Calculated properties

MnGaAl<sub>2</sub> in P4<sub>2</sub>/mnm
functional: Meep, on r2SCAN
wire-grid extinction ratio at 365 nm: 49.7 dB
wire-grid transmittance at 365 nm: 60 %

Bi<sub>3</sub>InS<sub>6</sub> in R3m
functional: Boltzmann equation in r2SCAN+rVV10
share of the lattice thermal conductivity that is tunnelling between modes at 300 K by the Boltzmann equation in r2SCAN: 17.69 %
mean width of the phonons, as a share of their frequency, at 300 K by the Boltzmann equation in r2SCAN: 5.91 %
mean lattice thermal conductivity at 300 K by the Boltzmann equation in r2SCAN: 1.45 W/(m K)

La<sub>3</sub>Co<sub>4</sub>Si<sub>4</sub> in Immm
functional: DFT-r2SCAN
density: 6.30 g/cm³
energy above competing phases: 103 meV/atom
cohesive energy: 5.03 eV/atom
states at Fermi level: 0.70 per eV per atom

Y<sub>4</sub>TiN<sub>4</sub> in I4/m
functional: DFT-r2SCAN
density: 5.57 g/cm³
energy above competing phases: 138 meV/atom
cohesive energy: 6.11 eV/atom
states at Fermi level: 0.36 per eV per atom

Sc3NbPd12 in P4/mmm
functional: DFT-r2SCAN
density: 10.03 g/cm³
energy above competing phases: 0 meV/atom
cohesive energy: 5.01 eV/atom
states at Fermi level: 0.26 per eV per atom

Ti<sub>5</sub>VFe<sub>4</sub> in P4/mmm, u: 4.9, double counting: fixed, bands: r2scan, kelvin: 600
functional: r2SCAN+DMFT at 600 K with U = 4.9 eV and a fixed double counting
resistivity's change with a tenth of the assumed scattering rate: 83 %

V4W3Al in Pmmm
functional: DFT-PBEsol
magnetic moment: 0.00 μB/atom

HfSeI in P42/mmc
functional: DFT-r2SCAN
ratio of the second-greatest to the greatest of the three principal plasma energies: 0.23
share of sunlight that a flat surface absorbs: 65 %
transmittance of daylight through a film 10 nm thick: 60 %
plasmonic quality −ε1/ε2 at 633 nm: 0.00
reflectance at 633 nm: 26 %
contrast of the reflectance between polarisations at 633 nm: 4 points

popovite (Cu<sub>5</sub>O<sub>2</sub>(AsO<sub>4</sub>)<sub>2</sub>)
functional: r2SCAN+U
density: 5.13 g/cm³
energy above competing phases: 14 meV/atom

PdTe<sub>4</sub> in Pmna
functional: r2SCAN+rVV10
magnetic moment: 0.00 μB/atom

marcasite iron disulfide in Pnnm
functional: r2SCAN+rVV10
density: 4.97 g/cm³
energy above competing phases: -141 meV/atom
cohesive energy: 4.26 eV/atom
measured: density 4.89 g/cm³ (marcasite, specific gravity), cohesive energy 3.92 eV per atom (marcasite)

YMg2In3 in Cmmm, (010) surface
functional: DFT-r2SCAN
surface energy: 0.86 J/m2

Cu<sub>2</sub>SnBr<sub>6</sub> in R-3
functional: r2SCAN's bands fitted to HSE06's (with spin-orbit coupling)
band gap of the bands used, in HSE06 with spin-orbit coupling: 1.65 eV

Nb<sub>3</sub>Mo<sub>2</sub>Ru in P-3m1
functional: DFT-r2SCAN
bulk modulus: 234 GPa

Cu<sub>2</sub>Mg<sub>3</sub>(AsO<sub>4</sub>)<sub>4</sub> in P1
functional: strained cells' levels (r2SCAN, without spin-orbit coupling)
electrons' deformation potential: 1.4 eV

AgCd<sub>2</sub>AlO<sub>4</sub> in I-42m
functional: B3LYP
volume: 14.8 Å³/atom

Ti4N5 in I4/m
functional: r2SCAN+rVV10
density: 4.77 g/cm³
energy above competing phases: 45 meV/atom
cohesive energy: 6.64 eV/atom
states at Fermi level: 0.22 per eV per atom

MoTeSe in P6<sub>3</sub>mc
functional: HSE06, with r2SCAN's spin-orbit correction
calculated band gap in the photodiode: 1.13 eV

LuZnGaO<sub>4</sub> in P2/m
functional: r2SCANh
magnetic moment: 0.00 μB/atom

Y<sub>3</sub>P<sub>2</sub>Se in P-3m1
functional: DFT-r2SCAN
bulk modulus: 87 GPa

monoclinic yttrium oxide in C2/m
functional: DFT-r2SCAN
calculated least direct gap: 4.78 eV
measured: Y2O3 (Ia-3): optical gap 5.61 eV (polycrystal, Tauc analysis of the UV absorption edge)

Suzuki-type Li6MgBr8 in Fm-3m
functional: DFT-HSE06
calculated band gap: 5.97 eV

Sr4GeP4 in P-43n
functional: r2SCAN+rVV10
magnetic moment: 0.00 μB/atom

Cu<sub>2</sub>ScTe<sub>3</sub> in C2/m
functional: r2SCAN+rVV10
free path beyond which half of the heat is carried at 300 K by the Boltzmann equation in r2SCAN: 45.3 nm
share of the heat-carrying phonons' scattering that is by four-phonon collisions at 300 K by the Boltzmann equation in r2SCAN: 10.0 %
rise in the lattice thermal conductivity in r2SCAN with dispersion forces at 300 K with one isotope of each element: 0.7 %

Ag<sub>2</sub>SiS<sub>3</sub> in Cc, (110) face
functional: r2SCAN+rVV10
surface energy: 0.46 J/m2

Ho<sub>4</sub>CdS<sub>7</sub> in Cm
functional: DFT-r2SCAN
remark: 4f moments left out
magnetic moment: 0.00 μB/atom

Ag2MgGeTe4 in I-4, (101) surface
functional: DFT-r2SCAN
remark: may be polar
surface energy: 0.33 J/m2

Ra<sub>2</sub>MgO<sub>3</sub> in Immm, (105) face
functional: r2SCAN+rVV10
ionization potential: 2.88 eV

Ag<sub>2</sub>CdGeS<sub>4</sub> in Pna2<sub>1</sub>
functional: Boltzmann equation in r2SCAN
mean lattice thermal conductivity at 300 K by the Boltzmann equation in r2SCAN: 0.49 W/(m K)
lattice thermal conductivity in its worst direction at 300 K by the Boltzmann equation in r2SCAN: 0.45 W/(m K)
ratio of the best direction's lattice thermal conductivity to the worst's at 300 K by the Boltzmann equation in r2SCAN: 1.18
mean width of the phonons, as a share of their frequency, at 300 K by the Boltzmann equation in r2SCAN: 5.51 %
share of the lattice thermal conductivity that is tunnelling between modes at 300 K by the Boltzmann equation in r2SCAN: 31.67 %

lanthanum oxyselenide in P-3m1
functional: DFT-HSE06
calculated least direct gap: 3.62 eV
calculated band gap with spin-orbit coupling: 3.24 eV

alpha-Sr3(PO4)2 in R-3m
functional: DFT-r2SCAN
magnetic moment: 0.00 μB/atom

Mg<sub>2</sub>CdTe<sub>3</sub> in Cc
functional: DFT-HSE06
calculated band gap: 2.71 eV